r²SCAN run on titanium aluminum carbide (TiAl4C4) (P-3m1) finished: spin polarisation of the current, negative for the minority spin = 0.00 %, lowest plasma frequency of any direction = 1.23 eV, highest plasma frequency of any direction = 1.66 eV, resistivity times mean free path = 55.6 10⁻¹⁶ Ω m², resistivity times mean free path, along the best axis = 49.2 10⁻¹⁶ Ω m², resistivity times mean free path, along the worst axis = 75.4 10⁻¹⁶ Ω m²
r²SCAN run on strontium hafnium phosphide (SrHfP2) (R-3m) (remark: without scattering by electrons; metallic, and in good metals electrons carry most of the heat; the lattice part leaves out scattering by electrons, so may be too high) finished: electronic thermal conductivity by Wiedemann Franz at 300 K (PBEsol) = 23.00 W/(m K), lattice thermal conductivity along a at 300 K by the Boltzmann equation in r2SCAN = 8.47 W/(m K), lattice thermal conductivity along b at 300 K by the Boltzmann equation in r2SCAN = 8.47 W/(m K), lattice thermal conductivity along c at 300 K by the Boltzmann equation in r2SCAN = 6.02 W/(m K), mean lattice thermal conductivity with one isotope of each element at 300 K by the Boltzmann equation in r2SCAN = 7.77 W/(m K), lattice thermal conductivity in its best direction at 300 K by the Boltzmann equation in r2SCAN = 8.47 W/(m K)
r2SCAN+rVV10 run on diphosphorus pentaselenide (P2Se5) (P21/c), (120) face finished: surface energy = 0.19 J/m2
r2SCAN+rVV10 run on orthorhombic lanthanum gallium oxide finished: volume = 11.8 Å³/atom; vs measured: volume = 11.74 Å³/atom (diffraction)
r²SCAN run on chalcopyrite BeSnAs2 finished: lattice thermal conductivity in its best direction at 300 K by the Boltzmann equation in r2SCAN = 26.69 W/(m K), rise in the lattice thermal conductivity in r2SCAN at 300 K with one isotope of each element = 7.1 %
r²SCAN run on Y11Ag4In9 intermetallic (Cmmm), (120) face finished: surface energy = 1.07 J/m2
r²SCAN run on Rb2MgTe2 (Ibam) finished: lattice thermal conductivity in its best direction at 300 K by the Boltzmann equation in r2SCAN = 1.03 W/(m K)
r²SCAN run on lanthanum tungsten oxide (La2W2O9) (P21/c) (remark: without LO-TO splitting) finished: highest zone-center phonon frequency = 888 cm-1
r²SCAN run on zinc beryllium sulfide (Zn4BeS5) (I-4m2) finished: lattice thermal conductivity in its best direction at 300 K by the Boltzmann equation in r2SCAN = 21.52 W/(m K)
r2SCAN+U run on lithium nickel vanadate (LiNiVO4) (Imma) finished: free path beyond which half of the heat is carried at 300 K by the Boltzmann equation in r2SCAN+U = 33.9 nm, share of the heat-carrying phonons' scattering that is by four-phonon collisions at 300 K by the Boltzmann equation in r2SCAN+U = 6.0 %
r2SCAN, from the Fermi surface run on delta-TaN (Fm-3m) finished: mean plasma frequency = 10.51 eV
r²SCAN run on elemental manganese (Mn) (Im-3m), (100) face finished: surface energy = 1.67 J/m2
r2SCAN+D4 run on Bi3AsS3 (R3m) finished: shear modulus = 18 GPa, Young's modulus = 46 GPa
HSE run on spinel MgSc2Se4 (Fd-3m) finished: calculated least direct gap = 2.03 eV; vs measured: optical gap = 2.3 eV (a weak edge, below a stronger one near 2.8 eV, at 295 K, from a Tauc plot of absorption, on a powder)
r²SCAN run on zinc scandium sulfide (ZnSc2S4) (Fd-3m) finished: lattice thermal conductivity in its best direction at 300 K by the Boltzmann equation in r2SCAN = 8.98 W/(m K)
HSE run on SrPbGeO5 (P-1) finished: calculated band gap = 2.77 eV
r2SCAN+rVV10 run on alpha-CaAlF5 (C2/c) finished: formation energy = -4.06 eV/atom
r²SCAN run on ZrNiAl-type YPdAl finished: volume = 19.9 Å³/atom
r²SCAN run on ScC (Pnma) finished: volume = 12.4 Å³/atom
r²SCAN run on cesium zinc sulfide (Cs2Zn3S4) (Ibam) finished: density = 4.23 g/cm³, energy above competing phases = -35 meV/atom, cohesive energy = 3.13 eV/atom; vs measured: density = 4.22 g/cm³ (Cs2Mn3S4 type, directly measured density)
r²SCAN run on Zr2TcRu intermetallic (Fm-3m) finished: shear modulus = 87 GPa, Young's modulus = 227 GPa
r2SCAN+rVV10 run on α-GeSe (Pnma) finished: density = 5.32 g/cm³, energy above competing phases = 29 meV/atom, cohesive energy = 3.59 eV/atom; vs measured: density = 5.6 g/cm³, cohesive energy = 642 kJ/mol (heats of formation)
HSE run on lanthanum gallium telluride (La3GaTe2) (C2/m) finished: calculated band gap = 0.00 eV
r²SCAN run on thallium yttrium oxide (TlY3O6) (R-3) finished: formation energy = -3.07 eV/atom
HSE run on beryllium aluminum telluride (BeAl2Te4) (I-4) finished: calculated band gap = 2.45 eV
r2SCAN+rVV10 run on Au2SiF8 (P-1) finished: density = 6.66 g/cm³, energy above competing phases = 52 meV/atom, cohesive energy = 3.84 eV/atom
r²SCAN run on Sc6As3Se2 (C2/m) finished: volume = 21.6 Å³/atom
r2SCAN, with independent particles run on tantalum cobalt carbide (Ta2Co6C) (Fm-3m) finished: film's extinction coefficient k at 365 nm = 3.31, film's refractive index n at 365 nm = 2.68
r²SCAN run on Sr2IrGa intermetallic (Amm2) finished: net magnetic moment = 0.00 μB/atom
r2SCAN+rVV10 run on Cd2TeSe(11-20) slab (R3m) finished: ionization energy = 5.65 eV
r²SCAN run on scandium selenide (Sc6Se5) (R3m) (remark: the magnetic order is undecided) finished: net magnetic moment = 0.04 μB/atom
r²SCAN run on lanthanum cobalt nickel arsenide (LaCoNiAs2) (P4/nmm) finished: shear modulus = 64 GPa, Young's modulus = 166 GPa